Compound, Space group, Case, Method, Result, experimental value
Na₂FCl, R-3m, -, GGA-PBEsol, low-frequency dielectric constant 6.8, -
ordered Hf₀.₅Ti₀.₅VN₂, P2/m, -, GGA-PBEsol, V/N 9.4 Å^3/atom, -
NbSnPb₂O₆, P4/mmm, at 9 GPa, MACE-MPA-0 (machine-learned potential), V/N 13.3 Å^3/atom, -
ZnSn₇O₈, Cm, -, rev-vdW-DF2, shortest center-to-vertex distance in the Sn coordination polyhedron 2.142 Å; distance from Sn to its farthest first-shell neighbor 2.399 Å, -
PtAgCu3, R3m, "+3.6% biaxial strain in the (11-20) plane, other dimensions held", GGA-PBE, N(E) within ~0.2 eV of EF 0.353 states/eV per atom; E_strain 31.88 meV atom⁻¹; average in-plane stress (tensile positive) 9.373 GPa, -
ordered PdPtGe₀.₅Si₀.₅, P-6m2, -, r²SCAN, N(E) within ~0.2 eV of EF 0.546 states/eV per atom, -
SnZrS₄, P2/m, -, LDA, V/N 21.2 Å^3/atom, -
L12 AuPd₃, Pm-3m, +1% biaxial strain in the (110) plane, r²SCAN, lowest Γ-point phonon frequency excluding acoustic modes (imaginary reported as negative) 115.8 1/cm, -
Fe₂SbPSe₆, -, "freestanding sheet, +1.5% biaxial strain in its plane", GGA-PBEsol, N(E) within ~0.2 eV of EF 0.831 states/eV per atom; spin polarisation in the vicinity of the Fermi level -74.82 %; maximum spin magnetic moment on a single atom 0.781 Bohr magnetons; E_strain 4.503 meV atom⁻¹; mean normal membrane stress (tension positive) 1.415 N/m, -
ordered Rb₀.₆Na₀.₄Br, I4/mmm, +3% biaxial strain in the (001) plane, GGA-PBE, E_strain 5.908 meV atom⁻¹; average in-plane stress (tensile positive) 0.764 GPa, -
cubic perovskite AlLaO₃, -, at 12 GPa, PBEsol+D3, calculated minimum direct band gap 3.567 eV, "AlLaO3 (R-3c) at ambient pressure: band gap = 5.6 eV (single crystal, optical measurement)"
Al4HfC4, P-3m1, -, GGA-PBE, V/N 11.9 Å^3/atom, -
SnGe, Imm2, +2.4% biaxial strain in the (100) plane, GGA-PBEsol, N(E) within ~0.2 eV of EF 0.122 states/eV per atom; E_strain 8.246 meV atom⁻¹; average in-plane stress (tensile positive) 1.983 GPa, -
anti-La2O3-type Mg₃Sb₂, -, -1% biaxial strain in the (11-20) plane, r²SCAN, cell length a 4.542 Å; lattice constant c 7.171 Å; calculated density 4.065 g/cc; average nearest-neighbour interatomic distance 2.864 Å; shortest center-to-vertex distance in the Sb coordination polyhedron 2.812 Å; distance from Sb to its farthest first-shell neighbor 3.112 Å, "unstrained Mg3Sb2 (P-3m1): a = 4.55, c = 7.22 Å (powder X-ray diffraction); unstrained Mg3Sb2 (α, P-3m1): density = 4.01 g/cm³ (calculated from X-ray cell)"
Ni₆Pd₃PtCo₂, Pmm2, -, GGA-PBE, N(E) within ~0.4 eV of EF 1.430 states/eV per atom; spin polarisation in the vicinity of the Fermi level -67.36 %; maximum spin magnetic moment on a single atom 1.935 Bohr magnetons, -
PdCoSe2, R-3m, +1.2% biaxial strain in the (0001) plane, GGA-PBEsol, V/N 17.9 Å^3/atom, -
rock-salt PbTe, Fm-3m, "+2% uniaxial strain along [001], other dimensions held", GGA-PBE, E_strain 4.184 meV atom⁻¹; axial stress under uniaxial loading (tensile positive) 1.820 GPa, -
MgHg₂STe₂, Imm2, -, SevenNet-0 (machine-learned potential), V/N 32.3 Å^3/atom, -
AlNiZr, P-62m, -1.5% biaxial strain in the (0001) plane, GGA-PBEsol, V/N 15.5 Å^3/atom, -
PdGeAs, F-43m, -, LDA, lowest Γ-point phonon frequency excluding acoustic modes (imaginary reported as negative) 136.0 1/cm, -
AlBAs₂, -, freestanding sheet, GGA-PBE, conduction band minimum below the vacuum level 3.64 eV, -
FeBi₂LaO₆, R3, at 5 GPa, r²SCAN, maximum spin magnetic moment on a single atom 4.075 Bohr magnetons, -
Mo₂WS₄TeSe, -, "freestanding sheet, +3% biaxial strain in its plane", Stillinger-Weber (force field), E_strain 19.62 meV atom⁻¹; mean normal membrane stress (tension positive) 3.231 N/m, -
SnO₂, Fd-3m, -, MACE-MPA-0 (machine-learned potential), V/N 30.0 Å^3/atom, SnO2 (P42/mnm): volume = 11.91 Å³/atom (diffraction)